Computed values

ZrHf2SeTe5 (space group P3m1) (at 6 GPa) was studied in SCAN+rVV10, where its near-Fermi-level density of states (DOS, window half-width ≈ 0.2 eV) equals 0.273 states/eV per atom.

Within rev-vdW-DF2, Au2RbPSe4 (space group I222) is found to have a cell volume per atom of 29.0 Å³ per atom.

Within PET-OMat-S (machine-learned potential), ordered Zr0.25Ti0.75S2 (space group R-3m) (at 6 GPa) (remark: without LO-TO splitting) is found to have an ω_max(Γ) of 384 1/cm.

Within r²SCAN+D3(BJ), VCa2I6 (space group P-31m) is found to have a maximum zone-centre phonon frequency ω_max of the modelled cell of 211.9 1/cm and a maximum spin magnetic moment on a single atom of 2.803 Bohr magnetons.

Within HSE06, MgTa2O6 (space group C2/m) (remark: doubtful: the cells may differ in a second way, such as a distortion that only some of them made, so their differences needn't come from the stated change) is found to have a cell volume per atom of 12.4 Å³ per atom. Measurements on MgTa2O6 (P42/mnm) find a volume of 11.38 Å³/atom (diffraction).

SnMg4S4Te (space group R3m) (on the lattice of Cd4SnS4Te) was studied in TASK, where its calculated smallest direct gap equals 2.967 eV.

Ti4CN3 (space group Amm2) was studied in PBEsol, where its lowest zone-center optical phonon frequency (negative if imaginary) equals 161.3 1/cm.

SnZrO4 (space group C2/m) was studied in optPBE-vdW, where its cell volume per atom equals 15.0 Å³ per atom.

NaInO2 (space group R-3m) was studied in r²SCAN, where its ρ_calc equals 5.700 g/cm3, its average nearest-neighbor distance equals 2.261 Å, its unit-cell edge length a equals 3.241 Å, its lattice parameter c equals 16.32 Å and its mean distance between the sodium site and the 6 closest atoms equals 2.432 Å. As measured, it has a = 3.235 Å (rhombohedral delafossite, hexagonal setting).

AlV2C MAX phase was studied in r²SCAN+rVV10, where its cell volume per atom equals 11.8 Å³ per atom.

Within mBEEF, FeB (space group Cmcm) (+1.2% biaxial strain in the (001) plane) is found to have a net spin moment of 0.94 Bohr magnetons per atom. Measurements on unstrained FeB (FeB type, Pnma) find a saturation moment per atom of 0.56 μB (bulk magnetic measurements).

Within PET-MAD-S 1.6 (machine-learned potential), Sc2AsSe (space group C2/m) is found to have a cell volume per atom of 20.4 Å³ per atom.

Zn7Se5Te2 (space group R3m) was studied in HSE06, where its calculated smallest direct gap equals 1.512 eV.

Al5PtCd (space group P4/mmm) was studied in r²SCAN-L, where its cell volume per atom equals 17.6 Å³ per atom.

Within HSE06, Sn3MgSr (space group I-4m2) is found to have a near-Fermi-level density of states (DOS, window half-width ≈ 0.2 eV) of 0.384 states/eV per atom.

MoVNb2C4 (space group R3m) was studied in HSE06, where its cell volume per atom equals 10.2 Å³ per atom.

Within r²SCAN, Al4GaP4N (space group P1) is found to have a ρ_calc of 2.910 g/cm3, an average nearest-neighbor distance of 2.149 Å, a unit-cell edge length a of 5.249 Å, a lattice constant b of 6.417 Å, a lattice parameter c of 6.417 Å and a P–neighbour distance averaged over the 4 closest atoms of 2.361 Å.

BeCaBaSb2 (space group Cmc21) (+1.6% biaxial strain in the (100) plane) was studied in PBEsol, where its strain energy equals 3.207 meV/atom and its mean in-plane normal stress in the tension-positive convention equals 1.094 GPa.

Within PBEsol, VIn2AsO8 (space group Amm2) is found to have a transverse acoustic velocity v_T in polycrystalline form of 2.857 km s⁻¹ and a Θ_D (elastic) of 398.6 K.

Within PBEsol, Lu2FeZnO6 (space group R-3) is found to have a cell volume per atom of 10.6 Å³ per atom.

Within HSE06, CuAu3 (space group Pm-3m) (+3.6% shear strain between [110] and [001]) (remark: doubtful: the k-mesh, or the interpolation on it, may be too coarse) is found to have a near-Fermi-level density of states (DOS, window half-width ≈ 0.2 eV) of 0.262 states/eV per atom and a mean carrier speed at the Fermi energy of 10.18 10⁵ m/s.

ZnIrTiY (space group F-43m) was studied in r²SCAN-L, where its cell volume per atom equals 18.1 Å³ per atom.

cubic ZrCaF6 was studied in PBEsol, where its static k value equals 5.7.

Within PBEsol, Zn4Pt3Rh (space group P4/mmm) is found to have a cell volume per atom of 13.7 Å³ per atom.

ordered Ge0.25Si0.75 (space group P-6m2) (-2% biaxial strain in the (0001) plane) was studied in r²SCAN-L, where its strain energy equals 11.82 meV/atom and its mean in-plane normal stress in the tension-positive convention equals -4.806 GPa.

Within GW (G₀W₀@PBE), PtMgSi (space group F-43m) is found to have a near-Fermi-level density of states (DOS, window half-width ≈ 0.2 eV) of 0.441 states/eV per atom and a mean carrier speed at the Fermi energy of 8.888 10⁵ m/s.

Within PET-OMat-S (machine-learned potential), MgZrIrIn (space group F-43m) is found to have a B_0 of 129 GPa.

Sc2GeS (space group R-3m) was studied in PBEsol, where its near-Fermi-level density of states (DOS, window half-width ≈ 0.2 eV) equals 0.338 states/eV per atom, its mean carrier speed at the Fermi energy equals 4.258 10⁵ m/s, its Hill shear modulus equals 41.95 GPa, its aggregate Young's modulus Y (VRH) equals 108.9 GPa, its elastic constant C11 equals 127.8 GPa and its elastic constant C12 equals 67.21 GPa.

Cu2Ru2YC (space group P4/mmm) (on the lattice of YRu2Zn2C) was studied in HSE06, where its calculated bandgap energy equals 0.00 eV.

Si2Te (space group Cmcm) (at 8 GPa) was studied in optB88-vdW, where its near-Fermi-level density of states (DOS, window half-width ≈ 0.2 eV) equals 0.261 states/eV per atom.

Au4V (space group I4/m) was studied in HSE06 (remark: not the ground state), where its heat of formation equals -0.15 eV/atom.

Cu2LiGe (space group Fm-3m) was studied in PBEsol, where its cell volume per atom equals 12.3 Å³ per atom. As measured, it has a volume of 12.78 Å³/atom (diffraction).